DFT (PBEsol) run on Ta3Nb2VN6 (space group P-6), +1% uniaxial strain along [0001], other dimensions held finished: near-Fermi-level density of states (DOS, window half-width ≈ 0.4 eV) = 0.169 states/eV per atom, elastic strain energy = 2.237 meV per atom, uniaxial stress σ (positive in tension) = 6.359 GPa
DFT (PBE) run on V3InO6 (space group R3) finished: volume = 23.2 Å^3/atom
CHGNet 0.3.0 (machine-learned potential) run on spinel magnesium chromite, lattice parameters set to MgTi2O4 values finished: G_Hill = 45.07 GPa, Hill-averaged Young's modulus = 121.2 GPa, second-order elastic constant C11 = 176.4 GPa, second-order elastic constant C12 = 106.7 GPa, second-order elastic constant C44 = 53.55 GPa, Poisson's ratio (Voigt–Reuss–Hill average) = 0.344
DFT (PBEsol) run on Ba2SbTaO6 (space group R-3) (remark: doubtful: the cell is unstable against strain in DFT) finished: second-order elastic constant C11 = 111.8 GPa, second-order elastic constant C12 = 223.3 GPa, second-order elastic constant C13 = 98.16 GPa, second-order elastic constant C33 = 191.5 GPa, second-order elastic constant C44 = -10.83 GPa
HSE06@PBE run on Ge3SiO8 (space group P2), (100) plane strained biaxially by -0.75% finished: calculated minimum direct energy gap = 4.588 eV
PET-OMAD-S (machine-learned potential) run on AgAuO (space group P4/mmm), at 2.5 gigapascals finished: wavenumber of the lowest-lying optical phonon at the Brillouin zone centre (negative if imaginary) = -53.22 cm-1
DFT (PBE) run on K5Sr2Bi3 (space group I4/mmm) finished: volume = 44.9 Å^3/atom
optB88-vdW run on K (space group Im-3m) finished: second-order elastic constant C44 = 4.04 GPa, Poisson's ratio (Voigt–Reuss–Hill average) = 0.316 [measured: C44 1.88 GPa (cubic, single crystal, 295 K), Poisson's ratio 0.35 (bcc, 298 K, annealed)]
vdW-DF run on CrMnP2S6 (space group C2), +1.5% biaxial (001) strain at constant perpendicular cell length (remark: doubtful) finished: near-Fermi-level density of states (DOS, window half-width ≈ 0.2 eV) = 0.456 states/eV per atom, spin polarisation in the vicinity of the Fermi level = 47.89 %
LAK run on Ni2AgCu3 (space group Pm), (001) plane strained biaxially by -1.2% finished: near-Fermi-level density of states (DOS, window half-width ≈ 0.2 eV) = 0.573 states/eV per atom
HSE06@PBE run on InB2AlP4 (space group Amm2), -1% uniaxial strain along [001] finished: calculated energy gap = 1.06 eV
PBE+D3(BJ) run on GeSi4C5 (space group Cm) (remark: doubtful) finished: electron effective mass = 0.30 m_0
DFT (PBEsol) run on wurtzite aluminium phosphide, +1% [1-100] uniaxial strain (remark: without LO-TO splitting) finished: ω_max(Γ) = 430 cm-1
DFT (PBE) run on AuCu2Pt (space group F-43m) finished: D_calc = 14.63 g/cc, mean NN distance = 2.675 Å, a-axis lattice constant = 6.177 Å, average distance from the Pt site to its 8 nearest neighbors = 2.675 Å
rigid-ion Morse (force field) run on Ba2ZrTiO6 (space group P4/mmm), -1% [001] uniaxial strain finished: volume = 13.7 Å^3/atom
HSEsol run on ZrPtSe4, nanosheet finished: E_vac − E_CBM = 4.57 eV
DFT (PBEsol) run on antimony(III) telluride (Sb2Te3) (space group Immm) finished: near-Fermi-level density of states (DOS, window half-width ≈ 0.2 eV) = 0.655 states/eV per atom
r2SCAN meta-GGA run on orthorhombic tungsten monoboride, -1.5% [001] uniaxial strain finished: longest B bond length in the first coordination shell = 1.844 Å, average strain perpendicular to the loading direction = 0.455 %
DFT (PBEsol) run on high quartz (silicon dioxide), at 9 gigapascals finished: volume = 13.0 Å^3/atom [measured: SiO2 (P6222) at ambient pressure: volume 13.23 Å³/atom (diffraction)]
SevenNet-l3i5 (machine-learned potential) run on ZrSO5 (space group Pnma) finished: wavenumber of the lowest-lying optical phonon at the Brillouin zone centre (negative if imaginary) = -45.15 cm-1
GFN1-xTB (tight binding) run on zirconium(IV) sulfide (ZrS2) (space group Pca2_1) finished: structural energy difference relative to the P42/nmc form = -49.41 meV per atom
DFT (PBE) run on MoSnS4 (space group Cmmm) finished: near-Fermi-level density of states (DOS, window half-width ≈ 0.2 eV) = 0.569 states/eV per atom
DFT (PBE) run on MgAlCH (space group P4/mmm), +0.75% uniaxial strain along [110] finished: near-Fermi-level density of states (DOS, window half-width ≈ 0.2 eV) = 0.104 states/eV per atom
DFT (PBEsol) run on Ge3Sn (space group P-3m1) finished: calculated energy gap = 0.00 eV